Simulation summary

compound  symmetry  functional  result  experimental value
Bi3InO7  #20  r2SCAN meta-GGA  average electronic contribution to the dielectric constant 25.90  -
CdCu2GeS2Te2  #5  r2SCAN meta-GGA  average electronic contribution to the dielectric constant 11.31  -
Ga4GeSb2Te  #121  r2SCAN+rVV10 and r2SCAN  average electronic contribution to the dielectric constant 14.49  -
MgMo2O7  #4  r2SCAN meta-GGA  average electronic contribution to the dielectric constant 2.98  -
PSbSnZn  #9  r2SCAN+rVV10 and r2SCAN  average electronic contribution to the dielectric constant 14.03  -
B2F8Mg  #12  r2SCAN meta-GGA  average electronic contribution to the dielectric constant 1.80; average static dielectric constant 3.5; mean polar optical phonon energy 85 meV; average phonon energy ⟨ħω⟩ 58 meV  -
alpha-SnSe  Pnma  r2SCAN meta-GGA  average electronic contribution to the dielectric constant 15.10; average static dielectric constant 30.3; mean polar optical phonon energy 22 meV; average phonon energy ⟨ħω⟩ 13 meV  electronic permittivity = 16 (single crystal, along c, 295 K, far-infrared reflectance), static permittivity = 45 (orthorhombic, distorted NaCl)
AgAuBaSiTe4  #5  r2SCAN+rVV10 and r2SCAN  average electronic contribution to the dielectric constant 10.14  -
K3O8P2Pr  #11  r2SCAN meta-GGA  average electronic contribution to the dielectric constant 2.73  -
cubic ClKO4  #216  r2SCAN meta-GGA  average electronic contribution to the dielectric constant 2.04  -
In2S4Zn  #186  r2SCAN+rVV10 and r2SCAN  average electronic contribution to the dielectric constant 6.80  In2S4Zn (layered): electronic permittivity = 6 (in the basal plane, 300 K, infrared)
CsGa3  #119  r2SCAN meta-GGA  average electronic contribution to the dielectric constant 28.14  -
Ag2HgS2Se2Si  #42  r2SCAN meta-GGA  average electronic contribution to the dielectric constant 7.87  -
Bi2O3  #186  r2SCAN meta-GGA  average electronic contribution to the dielectric constant 7.10  -
PtBe5  F-43m  r2SCAN meta-GGA  average electronic contribution to the dielectric constant 20.29  -
Cu2GaInTe4  #121  r2SCAN+rVV10 and r2SCAN  average electronic contribution to the dielectric constant 12.10  -
AlPO4  P63mc  r2SCAN meta-GGA  average electronic contribution to the dielectric constant 1.95  AlPO4 (P3221): electronic permittivity = 2.32 (in the basal plane, optical value quoted from Weber's handbook)
NbO(PO4)  P4/n  r2SCAN meta-GGA  average electronic contribution to the dielectric constant 3.80; average static dielectric constant 10.9; mean polar optical phonon energy 94 meV; average phonon energy ⟨ħω⟩ 61 meV  -
BaPdTe  #109  r2SCAN+rVV10 and r2SCAN  average electronic contribution to the dielectric constant 10.70  -
BiInSe2  #160  r2SCAN meta-GGA  average electronic contribution to the dielectric constant 19.00; average static dielectric constant 64.6; mean polar optical phonon energy 18 meV; average phonon energy ⟨ħω⟩ 11 meV  -
IrNbSe4  #8  r2SCAN+rVV10 and r2SCAN  average electronic contribution to the dielectric constant 15.48  -
Ba3Nb2O9Sr  #164  r2SCAN meta-GGA  average electronic contribution to the dielectric constant 4.23  -
BaAgPS4  I-4  r2SCAN+rVV10 and r2SCAN  average electronic contribution to the dielectric constant 4.60  -
cubic O3PbZr  #221  r2SCAN meta-GGA  average electronic contribution to the dielectric constant 6.18  O3PbZr (Pbam): electronic permittivity = 4.8